Simulation summary

We ran DFT-r2SCAN on HfSnO4 (P4/mmm) and found that its unit-cell edge length a is 3.578 Å, its unit cell dimension c is 5.060 Å, its density is 9.259 g/cm3 and its average nearest-neighbor distance is 2.189 Å.
When Ir3CrO6 (Cmmm) is calculated with PBE+U, the unit-cell edge length a is 7.315 Å, the b is 10.10 Å and the unit cell dimension c is 3.162 Å.
When KH (Fm-3m) is calculated with DFT-PBEsol, the unit-cell edge length a is 5.604 Å, the density is 1.514 g/cm3 and the average nearest-neighbor distance is 2.802 Å. In the lab, KH (Fm-3m) shows a = 5.7 Å (diffraction) and a density of 1.43 g/cm³ (B1).
When CsCu2Br3 (Cmcm) (at 3 GPa) is calculated with DFT-PBEsol, the unit-cell edge length a is 9.352 Å, the b is 11.49 Å, the unit cell dimension c is 5.471 Å, the density is 5.646 g/cm3, the average nearest-neighbor distance is 2.587 Å and the minimum first-shell distance around Cu is 2.406 Å. Measurements on CsCu2Br3 (Cmcm) find a = 9.871, b = 12.348, c = 5.813 Å (diffraction, on the paper's own axes).
When Ni3Pd (Fm-3m) (at 2.5 GPa) is calculated with DFT-PBE, the unit-cell edge length a is 5.777 Å, the density is 9.733 g/cm3, the average nearest-neighbor distance is 2.501 Å, the minimum first-shell distance around Ni is 2.501 Å, the distance from Ni to its farthest first-shell neighbor is 2.501 Å and the volume change is -1.358 %.
We ran DFT-r2SCAN on Ge5Si2C3 (Cm) (at 8 GPa) and found that its unit-cell edge length a is 20.90 Å, its b is 2.810 Å, its unit cell dimension c is 4.588 Å, its density is 5.727 g/cm3, its average nearest-neighbor distance is 1.998 Å and its minimum first-shell distance around Ge is 1.897 Å.
We ran DFT (LDA) on CoNiGe2 (Pmc21) and found that its unit-cell edge length a is 3.338 Å, its b is 5.794 Å, its unit cell dimension c is 5.190 Å, its density is 8.696 g/cm3, its average nearest-neighbor distance is 2.290 Å and its minimum first-shell distance around Co is 2.284 Å.
When Nb2InC MAX phase is calculated with DFT-r2SCAN, the unit-cell edge length a is 3.182 Å, the unit cell dimension c is 14.44 Å, the density is 8.197 g/cm3, the average nearest-neighbor distance is 2.401 Å, the minimum first-shell distance around In is 3.040 Å and the distance from In to its farthest first-shell neighbor is 3.182 Å. Experiment gives it a = 3.17 Å (MAX phase) and a density of 8.3 g/cm³ (theoretical density from lattice parameters).
When PbTiO3 (P4mm) (+2.4% biaxial strain in the (001) plane) is calculated with DFT (LDA), the unit-cell edge length a is 3.958 Å, the unit cell dimension c is 3.909 Å, the density is 8.220 g/cm3, the average nearest-neighbor distance is 2.023 Å, the minimum first-shell distance around O is 1.800 Å and the distance from O to its farthest first-shell neighbor is 1.990 Å. As measured, unstrained PbTiO3 (tetragonal perovskite, P4mm) has a = 3.9 Å (ceramic, 300 K, powder XRD) and a density of 7.97 g/cm³.
We ran DFT-PBE on MgZn (P63/mmc) and found that its unit-cell edge length a is 5.293 Å, its unit cell dimension c is 8.990 Å, its density is 4.096 g/cm3, its average nearest-neighbor distance is 2.779 Å and its shortest Zn nearest-neighbor distance is 2.568 Å.
When MnFePtPd (Cmmm) (-2% (001) biaxial strain) is calculated with DFT-PBEsol, the unit-cell edge length a is 7.497 Å, the b is 10.36 Å, the unit cell dimension c is 2.765 Å, the density is 12.75 g/cm3, the average nearest-neighbor distance is 2.558 Å and the minimum first-shell distance around Mn is 2.591 Å.
When LaRu2P2 (I4/mmm) is calculated with DFT-PBEsol, the unit-cell edge length a is 4.016 Å, the unit cell dimension c is 10.57 Å, the density is 7.850 g/cm3 and the average nearest-neighbor distance is 2.495 Å. Measurements on LaRu2P2 (I4/mmm) find a = 4.025, c = 10.662 Å (ThCr2Si2-type tetragonal, powder X-ray diffraction).
We ran DFT-PBE on LaBiFe2O6 (R3) (-2% biaxial strain in the (0001) plane) and found that its unit-cell edge length a is 5.506 Å, its unit cell dimension c is 14.04 Å, its density is 7.509 g/cm3, its average nearest-neighbor distance is 2.032 Å, its minimum first-shell distance around Fe is 1.926 Å and its distance from Fe to its farthest first-shell neighbor is 2.133 Å.
When NaMgCo6Si4 (Imm2) is calculated with DFT-PBE, the unit-cell edge length a is 6.689 Å, the b is 8.887 Å and the unit cell dimension c is 5.308 Å.
We ran DFT-PBEsol on HfZr2TiO8 (Pmm2) and found that its unit-cell edge length a is 3.523 Å, its b is 3.524 Å, its unit cell dimension c is 10.30 Å, its density is 6.971 g/cm3 and its average nearest-neighbor distance is 2.021 Å.
We ran DFT-PBE on HfTiBN (R3m) and found that its unit-cell edge length a is 3.191 Å, its unit cell dimension c is 15.91 Å, its density is 8.919 g/cm3, its average nearest-neighbor distance is 2.240 Å, its minimum first-shell distance around Ti is 2.226 Å and its distance from Ti to its farthest first-shell neighbor is 2.246 Å.